Computed values

* InTe, bromine substituting for tellurium in a sheet, 1-in-18 replacement: r²SCAN (remark: doubtful) substitution energy E_sub 0.4 eV
* tetragonal In2WO6 (space group P4_2/mnm, #136), (001) facet, 4.8 Å slab: WC EA 4.3 eV
* orthorhombic WTe2 (space group Pmn2_1, #31), nanosheet, 2-layer slab: optB88-vdW density of states within about 0.2 eV of the Fermi energy 0.175 states/eV per atom
* CoAgCu (space group I4mm): PW91 (remark: doubtful: it includes the strain energy of another functional's geometry) formation energy 0.4 eV/atom
* monoclinic PdZnP4 (space group Pc, #7), copper substituting for palladium, 1-in-4 replacement: revPBE calculated largest Eg near the Fermi energy 0.555 eV, calculated energy of the lowest unoccupied state relative to the highest occupied state 0.000 eV
* monoclinic ordered Mg0.2Cd0.4Zn0.4S (space group Cm, #8), neutral zinc on the cadmium site (site 2 of 2), 30-site supercell: HSE06@PBE calculated largest Eg near the Fermi energy 2.682 eV, calculated energy of the lowest unoccupied state relative to the highest occupied state 2.682 eV
* HgZrS3 (space group R-3c), (11-20) surface, 9.9 Å film: GGA-PBEsol ionization energy 6.2 eV
* orthorhombic LiGaSSe (space group Pmn2_1, #31), zinc substituting for gallium, 1-in-8 replacement: GGA-PBEsol lattice parameter a 3.777 Å, b-axis length 8.289 Å, unit-cell parameter c 5.517 Å, ⟨dNN⟩ (dopant site, 4-fold coordination) 2.360 Å, relative change in mean atomic volume -0.695 %
* Ru (space group Fm-3m), (001) surface, 3.8 Å film: GGA-PBEsol work function φ 5.0 eV; vs experiment: Ru (P63/mmc): work function = 5.52 eV ((001) face, macroscopic work function)
* FeB-type HfSi (space group Pnma, #62), neutral boron interstitial, silicon-rich, 32 atoms/cell: PET-OMAD-S (machine-learned potential) E_f 1.4 eV
* CuGaAl, film, in (110) orientation,, thickness ≈ 8 Å, In substituted for the outermost Al: GGA-PBE density of states within about 0.2 eV of the Fermi energy 0.433 states/eV per atom
* cubic Cs2PbGeBr6 (space group Fm-3m, #225): GGA-PBEsol formation energy -1.3 eV/atom
* TiIrO4 (space group P21/c): PW91 density of states within about 0.4 eV of the Fermi energy 0.377 states/eV per atom
* rhombohedral ordered AlAs0.5Sb0.5 (space group R3m, #160), (11-20) facet, 12.6 Å slab: GGA-PBEsol EA 4.4 eV
* tetragonal LaZnSbO (space group P4/nmm, #129), (100) facet, 6.4 Å slab: GGA-PBE nearest-neighbor distance averaged over all atoms 2.476 Å, film thickness t from the outermost nuclear positions 4.858 Å, minimum interatomic distance 2.253 Å
* tetragonal Y2BiO2 (space group I4/mmm, #139), nitrogen substituting for oxygen, ε_biaxial = -0.75%, strain plane (001) in the ordered-cell basis, doping level 1/10: GGA-PBEsol lattice parameter a 3.808 Å, unit-cell parameter c 13.71 Å, ⟨dNN⟩ (dopant site, 4-fold coordination) 2.157 Å, relative change in mean atomic volume 2.200 %
* FeCoMn2 (space group F-43m): GGA-PBEsol magnetization M 1.7 μ_B/atom
* monoclinic TiW (space group P2_1/m, #11), (100) facet, 8.2 Å slab: MACE-MPA-0 (machine-learned potential) surface energy 2.5 J/m^2
* LuSi2NbO8 (space group I-4m2): r²SCAN (remark: doubtful) electron effective mass 2.35 m₀
* tetragonal ZrNi4As2 (space group P4_2/mnm, #136), (001) facet, 3.7 Å slab: r²SCAN work function φ 4.6 eV
* orthorhombic ordered In0.4Ga0.6Sb (space group Imm2, #44), (100) facet, 4.4 Å slab: r²SCAN calculated bandgap 1.2 eV; vs experiment: bulk In0.4Ga0.6Sb (alloy, F-43m): band gap = 0.4 eV (polycrystal, 300 K, electrical and optical)
* Zr4PtZn (space group C2/m), (100) surface, 5.4 Å film: LDA density of states within about 0.2 eV of the Fermi energy 1.394 states/eV per atom
* monoclinic ZrSnSe4 (space group P2/m, #10): vdW-DF-cx density of states within about 0.2 eV of the Fermi energy 0.244 states/eV per atom
* rhombohedral NaSbSSe (space group R3m, #160), (11-20) facet, 4.1 Å slab: HSE06@PBE calculated minimum vertical band gap 2.750 eV
* GeSb2Se4, arsenic substituting for selenium (site 4 of 4) in a sheet, 1-in-16 replacement: vdW-DF-C09 (remark: doubtful) total magnetization of the cell 0.274 Bohr magnetons, largest local magnetic moment (spin contribution) 0.039 Bohr magnetons
* monoclinic ZrSnS2Se2 (space group Pm, #6), nanosheet, 3-layer slab: PBE+D3(BJ) nearest-neighbor distance averaged over all atoms 2.588 Å, out-of-plane distance between the outermost atoms 15.14 Å, average interlayer distance d 5.954 Å
* Mo (space group Im-3m): GGA-PBEsol density of states within about 0.2 eV of the Fermi energy 0.624 states/eV per atom, mean magnitude of the group velocity on the Fermi surface 7.861 10⁵ m/s
* ThOS (space group P4/nmm), (100) surface, 3.9 Å film: r²SCAN nearest-neighbor distance averaged over all atoms 2.468 Å, film thickness t from the outermost nuclear positions 3.012 Å, minimum interatomic distance 2.304 Å
* monoclinic PtNiGe2 (space group P2_1/m, #11), (010) facet, 7.2 Å slab: GGA-PBEsol surface energy 1.5 J/m^2
* LaLuO3 (space group P3m1), (11-20) surface, 5.6 Å film: GGA-PBE ionization energy 4.1 eV
* NiPdSi2 (space group P21), (100) surface, 4.5 Å film: GGA-PBEsol calculated bandgap 0.0 eV
* CdI2-type HfS2, (0001) biaxial strain, ε∥ = -1%: HSE06 calculated largest Eg near the Fermi energy 1.553 eV, calculated energy of the lowest unoccupied state relative to the highest occupied state 1.553 eV; vs experiment: unstrained HfS2 (P-3m1): band gap = 2.02 eV (300 K, transmittance and thermoreflectance)